Comparing methods with experiment: lattice constant c

Y8CoIn3 (P63mc)
- expt.: 7.007 Å (X-ray powder diffraction)
- calculated, r2SCAN meta-GGA: 7.09 Å
- calculated, GGA-PBE: 7.054 Å

LiYS2 (R-3m)
- expt.: 18.56 Å
- calculated, r2SCAN meta-GGA: 18.48 Å
- calculated, GGA-PBEsol: 18.21 Å
- calculated, GGA-PBE: 18.52 Å

CuNbN2 (R-3m)
- expt.: 17.385 Å (powder)
- calculated, HSE06 hybrid DFT: 17.38 Å

LaNi9Si4 (I4/mcm)
- expt.: 11.462 Å (tetragonal ordered variant of NaZn13 type, x-ray diffraction)
- expt.: 11.467 Å (polycrystal, X-ray powder diffraction)
- expt.: 11.481 Å (diffraction)
- calculated, GGA-PBE: 11.44 Å

ZrNi2Al5 (I4/mmm)
- expt.: 14.41 Å (tetragonal)
- calculated, r2SCAN meta-GGA: 14.47 Å

millerite (NiS) (R3m)
- expt.: 3.14 Å (millerite)
- expt.: 3.15 Å (B13 millerite)
- calculated, HSE06 hybrid DFT: 3.158 Å
- calculated, vdW-DF3-opt2: 3.133 Å
- calculated, GGA-PBE: 3.143 Å
- calculated, PBE0: 3.154 Å
- calculated, optB88-vdW: 3.162 Å
- calculated, RPBE: 3.172 Å
- calculated, DFT-LDA: 3.072 Å
- calculated, GGA-PBEsol: 3.094 Å

bct Sn (I4/mmm)
- expt.: 5.831 Å (diffraction)
- calculated, r2SCAN meta-GGA: 3.45 Å
- calculated, GGA-PBE: 4.389 Å
- calculated, GGA-PBEsol: 3.434 Å
- calculated, DFT-LDA: 3.394 Å

Mn5Ge3 (P63/mcm)
- expt.: 5.05 Å (hexagonal)
- expt.: 5.053 Å (hexagonal D8_8 (Mn5Si3 type), 300 K, diffraction)
- calculated, GGA-PBE: 4.972 Å

Na2TiGeO5 (P4/nmm)
- expt.: 5.16 Å (single crystal, X-ray diffraction)
- expt.: 5.161 Å (diffraction)
- calculated, HSE06 hybrid DFT: 5.171 Å
- calculated, r2SCAN meta-GGA: 5.139 Å

SrRu2As2 (I4/mmm)
- expt.: 11.184 Å (ThCr2Si2-type tetragonal, powder XRD)
- calculated, r2SCAN meta-GGA: 11.43 Å
- calculated, GGA-PBEsol: 10.98 Å
- calculated, GGA-PBE: 11.36 Å

tetragonal Mn2Sb
- expt.: 6.543 Å (tetragonal Cu2Sb-type, powder, 300 K, XRD Rietveld refinement)
- expt.: 6.55 Å (C38)
- expt.: 6.56 Å (Cu2Sb type)
- expt.: 6.557 Å (Cu2Sb type)
- calculated, GGA-PBE: 6.462 Å
- calculated, HSE06 hybrid DFT: 6.548 Å
- calculated, HSEsol: 6.473 Å
- calculated, GGA-PBEsol: 6.196 Å
- calculated, rev-vdW-DF2: 6.343 Å
- calculated, SCAN: 6.441 Å
- calculated, revPBE+D3: 6.315 Å
- calculated, PBE0: 6.552 Å

KCo2In9 (P6/mmm)
- expt.: 4.236 Å (293 K, diffraction)
- calculated, r2SCAN meta-GGA: 4.236 Å
- calculated, GGA-PBE: 4.29 Å
- calculated, GGA-PBEsol: 4.183 Å

NpMn2Si2 (I4/mmm)
- expt.: 9.538 Å (ThCr2Si2 type)
- calculated, GGA-PBEsol: 10.3 Å

ilmenite AgSbO3 (R-3)
- expt.: 16.698 Å (ilmenite, powder)
- expt.: 16.692 Å (powder, X-ray diffraction)
- calculated, GGA-PBE: 16.98 Å
- calculated, GGA-PBEsol: 16.39 Å
- calculated, r2SCAN meta-GGA: 16.76 Å

LaCo4B4 (P42/n)
- expt.: 3.811 Å (298 K)
- calculated, r2SCAN meta-GGA: 3.765 Å
- calculated, GGA-PBE: 3.797 Å

Ba3SiO5 (I4/mcm)
- expt.: 11.218 Å (diffraction)
- calculated, r2SCAN meta-GGA: 11.27 Å
- calculated, GGA-PBE: 11.36 Å
- calculated, HSE06 hybrid DFT: 11.25 Å
- calculated, GGA-PBEsol: 11.22 Å